{"formula": "TiMnO₃", "sg": "R3c", "case": "-2.4% (0001) biaxial strain", "xc": "rigid-ion Morse (force field)", "atomic volume [Å3/atom]": 10.4, "experiment": "unstrained TiMnO3 (R-3): volume = 10.89 Å³/atom (diffraction)"}